First-principles data

crystal  symmetry  theory  result  expt.
silver aluminum sulfide (AgAlS2)  R-3m  HSEsol  theoretical Eg^dir 2.00 eV; ρ_calc 4.90 g/cc; energy relative to competing phases 88 meV per atom  AgAlS2 (I-42d): band gap = 3.13 eV (single crystal, room-temperature gap); AgAlS2 (chalcopyrite, I-42d): density = 3.94 g/cm³
manganese oxide (Mn7O12)  P-1  PBE  theoretical band gap Eg 0.00 eV  -
C8H10S2  P1  r²SCAN+D4  net spin moment 0.00 Bohr magnetons per atom  -
Cl3 O1 Os1  P42/mnm  r²SCAN+rVV10  maximum local moment m_max 0.82 μB; μ_0M_s 0.00 T; magnetic energy difference ΔE = E_other − EFM (lowest-energy other order) -74 meV per magnetic atom  -
SrAuO2I  Cmcm  HSE06  theoretical Eg^dir 2.51 eV; ρ_calc 6.35 g/cc  -
copper molybdenum iodide (CuMoI4)  Pmc21  r²SCAN+rVV10  ΔHf -0.22 eV atom⁻¹  -
ScCo2C2  P63/mmc  r2SCAN  net spin moment 0.00 Bohr magnetons per atom  -
lead bromide (PbBr2)  Fm-3m  r2SCAN  theoretical band gap Eg 3.14 eV  PbBr2 (Pnma): optical gap = 3.97 eV (8 K, polarized reflectance)
Nd-Co-Ni-Ga compound Nd2CoNiGa2  Pmc21  PBE  volume per atom 19.2 Å³ per atom  -
titanium tungsten boride (TiW2B6)  P63/mmc  PBE  ΔHf -0.46 eV atom⁻¹  -
rubidium lithium titanium oxide (RbLi3TiO4)  P-1  a learned potential, on a structure that the potential relaxed and DFT didn't  mean atomic volume of the structure optimised with a machine-learned potential and not with DFT 11.22 Å³ per atom; MLFF formation energy E_form of the MLFF-optimised structure without DFT re-optimisation -2.526 eV atom⁻¹; MLIP energy above competing phases (MLIP-relaxed structure, no DFT relaxation) 18 meV per atom  -
cesium mercury aluminum fluoride (CsHgAlF6)  Imma  r2SCAN  ΔHf -2.99 eV atom⁻¹  -
potassium tin fluoride (K2SnF6)  Fm-3m  r²SCAN+U  ΔHf -2.96 eV atom⁻¹  -
manganese vanadium fluoride (MnVF6)  R-3  r2SCAN  maximum local moment m_max 4.03 μB; magnetic energy difference ΔE = E_other − EFM (lowest-energy other order) 6 meV per magnetic atom  -
Br1 Cl2 W1  C2/c  r²SCAN+U+rVV10  ΔHf -0.85 eV atom⁻¹  -
zabuyelite (Li2CO3)  -  PBE  ρ_calc 2.02 g/cc; energy relative to competing phases -208 meV per atom; cohesion energy 5.32 eV atom⁻¹  density = 2.11 g/cm³ (monoclinic)
Br1 N3 S4  P21/m  r²SCAN+D4  net spin moment 0.00 Bohr magnetons per atom  -
orthorhombic ZnSiN2  Pna21  r²SCAN+rVV10  rigidity modulus 126 GPa; Young's modulus 318 GPa  -
Sr3TcO6  P21/c  PBE  ΔHf -2.35 eV atom⁻¹  -
copper iron fluoride (CuFeF6)  R-3  r2SCAN  ρ_calc 4.00 g/cc; energy relative to competing phases -29 meV per atom; cohesion energy 3.89 eV atom⁻¹  -
copper indium gallium oxide (CuInGaO4)  R3m  r2SCAN  ρ_calc 6.42 g/cc; energy relative to competing phases 76 meV per atom; cohesion energy 4.48 eV atom⁻¹; N(EF) 0.10 per eV per atom  -
MnSO3·H2O  Ama2  r²SCAN+U  volume per atom 11.5 Å³ per atom  -
lithium iron oxide (LiFeO2)  Pnma  r²SCAN+U  net spin moment 0.00 Bohr magnetons per atom  -
Co1 La1 Mn1 O6 Ra1  P-1  r²SCAN+U  maximum local moment m_max 2.96 μB; μ_0M_s 0.00 T; magnetic energy difference ΔE = E_other − EFM (lowest-energy other order) -8 meV per magnetic atom  -